Formula, Symmetry, System, Method, Remark, Result, measured
Ta5VPt2, P-4m2, no spin, r2SCAN, -, density of states within about 0.4 eV of the Fermi level 0.986 states/eV per atom, -
NpSi3, P4/mmm, -, PBEsol+SOC, -, "density of states within about 0.4 eV of the Fermi level 0.986 states/eV per atom; largest spin moment on one atom 1.283 μB; largest orbital moment on one atom, in size 1.074 μB", -
Ta2HfGe3C6, P3m1, -, SCAN, -, density of states within about 0.4 eV of the Fermi level 0.283 states/eV per atom, -
Sc3TeS2, P-3m1, -0.75% biaxial strain in the (0001) plane, rev-vdW-DF2, -, "density of states within about 0.4 eV of the Fermi level 0.598 states/eV per atom; energy relative to the unstrained cell 0.963 meV/atom; mean in-plane stress, positive in tension -0.888 GPa", -
Zr2NbReS8, Imm2, -, BEEF-vdW, -, density of states within about 0.4 eV of the Fermi level 0.324 states/eV per atom, -
AlTeS, P21/c, +1.5% shear strain between [010] and [001], HSE06, doubtful, density of states within about 0.4 eV of the Fermi level 0.175 states/eV per atom, -
IrCo2Ni8, C2/m, -3% uniaxial strain along [010], r2SCAN, -, density of states within about 0.4 eV of the Fermi level 0.993 states/eV per atom; spin polarisation near the Fermi level -63.75 %; largest spin moment on one atom 1.973 μB, -
WReS2Te2, Cm, at 4 GPa, rVV10, -, density of states within about 0.4 eV of the Fermi level 0.239 states/eV per atom, -
Rh4AuMg3, I41/amd, at 5 GPa, r2SCAN, -, density of states within about 0.4 eV of the Fermi level 0.775 states/eV per atom, -
Co3Si, Pm-3m, spins ferromagnetic, r2SCAN, -, density of states within about 0.4 eV of the Fermi level 0.859 states/eV per atom; spin polarisation near the Fermi level -49.87 %; largest spin moment on one atom 1.580 μB, -
FeCo3Ni, Pmm2, -, HSE06, not the ground state, density of states within about 0.4 eV of the Fermi level 0.383 states/eV per atom; spin polarisation near the Fermi level -2.78 %; largest spin moment on one atom 3.159 μB, -
ZrTiC2, P-3m1, -, HSE06, -, density of states within about 0.4 eV of the Fermi level 0.111 states/eV per atom; shear modulus (Hill average) 182.3 GPa; Young's modulus (Hill average) 440.4 GPa; elastic constant C11 493.2 GPa; elastic constant C12 129.2 GPa; elastic constant C13 131.7 GPa, -
Zr2Pt2Se7Te, P3m1, -, rev-vdW-DF2, -, density of states within about 0.4 eV of the Fermi level 0.288 states/eV per atom, -
GeSb, Pmna, on the lattice of SnSb, r2SCAN, doubtful, density of states within about 0.4 eV of the Fermi level 0.516 states/eV per atom, -
D024 ZrPd3, -, -, HSE06, -, density of states within about 0.4 eV of the Fermi level 0.150 states/eV per atom, -
VO2, Cmcm, +0.75% biaxial strain in the (001) plane, r2SCAN, "doubtful: the run may have ended in a false, metastable or unconverged electronic or spin state", "density of states within about 0.4 eV of the Fermi level 0.410 states/eV per atom; energy relative to the unstrained cell 3.343 meV/atom; mean in-plane stress, positive in tension 3.329 GPa", -
Pd2AlSn, P21/c, -0.8% uniaxial strain along [001], r2SCAN+D3(BJ)-ATM, -, "density of states within about 0.4 eV of the Fermi level 0.258 states/eV per atom; energy relative to the unstrained cell 0.408 meV/atom; uniaxial stress, positive in tension -0.894 GPa", -
ZrNi2Ge3, I4/mmm, -, r2SCAN, -, density of states within about 0.4 eV of the Fermi level 0.387 states/eV per atom, -
Ni3Ag6InSb, Cm, -0.5% uniaxial strain along [010], SOGGA, -, density of states within about 0.4 eV of the Fermi level 0.538 states/eV per atom, -
Fe2NiPtGe8, Immm, on the lattice of Fe2CoNiGe8, PBEsol, -, density of states within about 0.4 eV of the Fermi level 0.398 states/eV per atom; spin polarisation near the Fermi level -2.42 %; largest spin moment on one atom 0.693 μB, -
Zr2Pt2Te3Se5, Pm, -0.8% uniaxial strain along [010], rev-vdW-DF2, -, "density of states within about 0.4 eV of the Fermi level 0.259 states/eV per atom; energy relative to the unstrained cell 0.489 meV/atom; uniaxial stress, positive in tension -0.761 GPa", -
TaNb2Mo8, C2/m, +1% biaxial strain in the (001) plane, PBEsol, -, "density of states within about 0.4 eV of the Fermi level 0.532 states/eV per atom; energy relative to the unstrained cell 3.474 meV/atom; mean in-plane stress, positive in tension 3.539 GPa", -
tetragonal La3Ni2O7, -, -, PBEsol, -, density of states within about 0.4 eV of the Fermi level 0.234 states/eV per atom; spin polarisation near the Fermi level -16.12 %; largest spin moment on one atom 0.250 μB, "La3Ni2O7 (Cmcm): ordered moment = 0.66 μB (powder, for Ni, 4 K, muon spin rotation)"
In2B6N5P3, P3m1, -, TASK, -, density of states within about 0.4 eV of the Fermi level 0.046 states/eV per atom, -